Calculated properties

formula	symmetry	case	theory	remark	result	experiment
Sn2ZnNa6	C2/m, monoclinic	-	PBE+D3(BJ)	-	near-Fermi-level density of states (DOS, window half-width ≈ 0.2 eV) 0.104 states/eV per atom	-
NiRuSi4	R-3m, rhombohedral	external pressure of 2.5 GPa	PBEsol	-	length of lattice vector a 3.843 Å; c 19.37 Å; density ρ 5.472 g/cm³; mean nearest-neighbour (NN) spacing 2.343 Å	-
LiNa2ClBr2	P3m1, trigonal	(0001)-plane biaxial strain: -2%	HSE06@PBE	-	calculated Eg (direct) 5.367 eV	-
AlIn2As2Sb	Imm2, orthorhombic	-	r2SCAN	-	length of lattice vector a 4.312 Å; length of lattice vector b 4.344 Å; c 18.37 Å; density ρ 5.099 g/cm³; mean nearest-neighbour (NN) spacing 2.606 Å; shortest Al nearest-neighbour distance 2.521 Å	-
Pt4SiGe3	Pm	-	WC	doubtful: it includes the strain energy of another functional's geometry	formation enthalpy -0.55 eV atom⁻¹	-
LiBiMoO6	Imma	-	vdW-DF-C09	-	electron band mass 1.05 m0	-
Sn2FeTaO6	Fm-3m	-	PBEsol	not the ground state	volume 12.5 A^3/atom	-
GaIn3N4	P3m1, trigonal	(0001)-plane biaxial strain: +1.5%	GFN1-xTB (tight binding)	-	strain-induced change in total energy 3.134 meV atom⁻¹; average in-plane normal stress (+ tensile, − compressive) 2.032 GPa	-
Ruddlesden-Popper Sr2TiO4	I4/mmm	-	r2SCAN	-	density ρ 4.985 g/cm³; mean nearest-neighbour (NN) spacing 2.113 Å; length of lattice vector a 3.894 Å; c 12.61 Å; mean Ti-site bond distance (CN = 6) 1.962 Å	density = 4.7 g/cm³, a = 3.88, c = 12.6 Å (K2NiF4 type, X-ray diffraction)
cubic columbium carbide	-	-	PBEsol	-	near-Fermi-level density of states (DOS, window half-width ≈ 0.2 eV) 0.360 states/eV per atom; Fermi-surface average of vF 8.181 10⁵ m/s; GH 220.8 GPa; Young's modulus E in the Hill approximation 539.0 GPa; elastic stiffness c11 721.3 GPa; elastic stiffness c12 122.0 GPa	shear modulus = 188 GPa (B1, 300 K), Young's modulus = 580 GPa, C11 = 620 GPa (rock salt, single crystal), C12 = 200 GPa (rock salt, single crystal)
tetragonal lead(II) titanate	-	-	GW (G0W0@PBE)	-	calculated Eg (direct) 3.895 eV	-
chalcopyrite silver selenogallate	-	(001)-plane biaxial strain: -2.4%	PBEsol	-	strain-induced change in total energy 5.223 meV atom⁻¹; average in-plane normal stress (+ tensile, − compressive) -1.460 GPa	-
TaNb2CN2	C2	-	PET-OMat-S (machine-learned potential)	-	GH 196.9 GPa; Young's modulus E in the Hill approximation 486.8 GPa	-
HfZrO4 (hafnium zirconate)	Pc, monoclinic	(100)-plane biaxial strain: -2%	MACE-MPA-0 (machine-learned potential)	-	strain-induced change in total energy 11.94 meV atom⁻¹; average in-plane normal stress (+ tensile, − compressive) -8.171 GPa	-
Zr2AuCuSi4	P-4m2	-	PBEsol	-	length of lattice vector a 3.726 Å; c 9.140 Å; density ρ 7.268 g/cm³; mean nearest-neighbour (NN) spacing 2.612 Å	-
YScN2	P3m1, trigonal	-	SevenNet-0 (machine-learned potential)	-	volume 15.6 A^3/atom	-
Nb2LiNaO6	R3, rhombohedral	-	PBEsol	-	formation enthalpy -2.60 eV atom⁻¹	-
Zr3Si3N8	R3, rhombohedral	in the Ge3Si3N8 lattice	LDA	-	electron band mass 0.47 m0	-
Cd5ZnP2BiAs	Amm2, orthorhombic	-	LDA (VWN)	-	near-Fermi-level density of states (DOS, window half-width ≈ 0.2 eV) 0.111 states/eV per atom	-
PtNi	R-3m, rhombohedral	-	MACE-MPA-0 (machine-learned potential)	-	formation enthalpy 0.00 eV atom⁻¹	PtNi (P4/mmm): formation enthalpy = -19 kJ/mol, or -0.096 eV/atom (298 K, calorimetry)
GaAl2In3Se4Te2	-	2D sheet, uniaxial strain of +3% parallel to the shortest primitive vector	PBE0@PBE	-	calculated Eg (direct) 3.018 eV	-
BiNbAs2Cl2	P-6m2	-	LAK	-	near-Fermi-level density of states (DOS, window half-width ≈ 0.2 eV) 0.513 states/eV per atom	-
CaMnF4	I4/mcm	-	PBE	-	volume 13.4 A^3/atom	-
Al4Se3S	P3m1, trigonal	(0001)-plane biaxial strain: +1.6%	r2SCAN+rVV10	-	electron band mass 0.47 m0	-
Al4Mo	Immm, orthorhombic	in the MoGa4 lattice	RPBE	doubtful	near-Fermi-level density of states (DOS, window half-width ≈ 0.2 eV) 0.123 states/eV per atom	-
wurtzite indium mononitride	P63mc, hexagonal	(10-10)-plane biaxial strain: +0.75%	GFN1-xTB (tight binding)	-	volume 17.6 A^3/atom	unstrained InN (P63mc): volume = 15.39 Å³/atom (diffraction)
ScInO3	P63/mmc, hexagonal	(0001)-plane biaxial strain: +1.5%	LDA (VWN)	-	calculated Eg (direct) 2.142 eV	-
MnP-type nickel monosilicide	Pnma, orthorhombic	+3% biaxial strain in (001), no Poisson relaxation	PBE	-	mean nearest-neighbour (NN) spacing 2.322 Å; shortest Si nearest-neighbour distance 2.322 Å; distance from Si to its farthest first-shell neighbor 2.758 Å	-
Bi4PO4I	C2/m, monoclinic	-	mBJ	-	mh* (harmonic average over directions) 0.856 m0	-
double perovskite BiYBa2O6	Fm-3m, cubic	-	r2SCAN	-	calculated band gap Eg 2.73 eV	-
Ag3BrI2	P-3m1, trigonal	-	PBE	doubtful	mh* (harmonic average over directions) 0.473 m0	-
Al2ZnS2Se2	Cmm2, orthorhombic	-	LDA	-	calculated Eg (direct) 2.162 eV	-